First-principles data

With HSE06 hybrid DFT, we obtain for HfSSe₂ (P2₁/m) a calculated E_gap of 1.30 eV. With HSEsol, we obtain for Zn15Sn16CSb32 (P-4) a calculated E_gap of 0.00 eV. Calculations on Ce₄Rh₁₂Si (Im3̄m) with r2SCAN meta-GGA yield a calculated E_gap of 0.00 eV. Calculations on Ca₆CdMg₂ (P4₂/mnm) with r2SCAN+rVV10 yield a calculated E_gap of 0.00 eV. Calculations on Mg₃NY₃ (Fd3̄m) with HSE06 hybrid DFT yield a calculated E_gap of 0.00 eV. With TASK, we obtain for nitrosyl fluoride (P2₁2₁2₁) a calculated E_gap of 3.88 eV. In the lab, AgGaO2 (α, R-3m) shows a band gap of 2.4 eV. Calculations on 2H-silver gallate (P6₃/mmc) with HSE06 hybrid DFT yield a calculated E_gap of 2.09 eV. With r2SCAN meta-GGA, we obtain for Ga₂MoTi₃ (P3̄m1) a calculated E_gap of 0.00 eV. With r2SCAN meta-GGA, we obtain for I₂S₂V (P1̄) a calculated E_gap of 1.16 eV. With r2SCANh, we obtain for scheelite SrWO4 (I41/a) a calculated E_gap of 5.90 eV. Calculations on Bi₇NbO₂₈Si₈ (P1) with HSE06 hybrid DFT yield a calculated E_gap of 1.94 eV. With HSE06 hybrid DFT, we obtain for Br₄LiSc (P2/m) a calculated E_gap of 3.60 eV. With HSEsol, we obtain for Ag₁₆In₁₅S₁₆SbSe₁₆ (C2) a calculated E_gap of 1.10 eV. Calculations on Cu2MnSnTe4 (I-42m) with r2SCAN+rVV10 yield a calculated E_gap of 0.27 eV. With HSE06 hybrid DFT, we obtain for K₃Rb₃S₄Se₂ (P6̄2m) a calculated E_gap of 2.01 eV. Calculations on HfN₄Zr₅ (C2/m) with r2SCAN meta-GGA yield a calculated E_gap of 0.00 eV. Calculations on LiN₂V (Pna2₁) with DD-RSH-CAM yield a calculated E_gap of 2.64 eV. With HSE06 hybrid DFT, we obtain for AlCNSi (P3m1) a calculated E_gap of 4.41 eV. Calculations on Bi₂OSr₃ (Pbam) with r2SCAN+rVV10 (remark: without spin-orbit coupling) yield a calculated E_gap of 0.00 eV. With HSE06 hybrid DFT, we obtain for Bi₈S₃ (R3̄m) a calculated E_gap of 0.00 eV. Calculations on CaSb4Te7 (P-3m1) with HSE06+D3 yield a calculated E_gap of 0.45 eV. With HSE06 hybrid DFT, we obtain for Ga4Al2O9 (P-3c1) a calculated E_gap of 5.51 eV. Calculations on Ba₃Ir₂O₉ (R3̄m) with r2SCAN meta-GGA yield a calculated E_gap of 0.79 eV. With HSE06 hybrid DFT, we obtain for B₂GeO₆Sr (R3̄) a calculated E_gap of 6.50 eV. In the lab, ZnS0.2Se0.8 (P63mc) shows a band gap of 2.84 eV (nanostructure, UV-vis absorption edge). Calculations on Zn5Se4S (I-4) with G0W0 with spin-orbit coupling yield a calculated E_gap of 2.80 eV. With HSE06 hybrid DFT, we obtain for La12Sn5Se28 (P1) a calculated E_gap of 1.49 eV. Calculations on Bi₁₆MnO₅₆Sn₁₅ (P1̄) with r2SCAN meta-GGA yield a calculated E_gap of 2.24 eV. Calculations on GdBi3 (P63/mmc) with r2SCAN meta-GGA yield a calculated E_gap of 0.00 eV. Calculations on AgAlSe₄Zn₂ (I4̄2m) with an optimally tuned hybrid with spin-orbit coupling yield a calculated E_gap of 2.73 eV. Calculations on ErCu3Se3 (P-31m) with an optimally tuned hybrid (remark: 4f levels left out) yield a calculated E_gap of 2.12 eV. Calculations on AsBi₃S₆ (P2₁/m) with HSE06 hybrid DFT yield a calculated E_gap of 1.05 eV. With PBE0, we obtain for Ba₃EuF₃₂La₈ (P1) a calculated E_gap of 4.68 eV.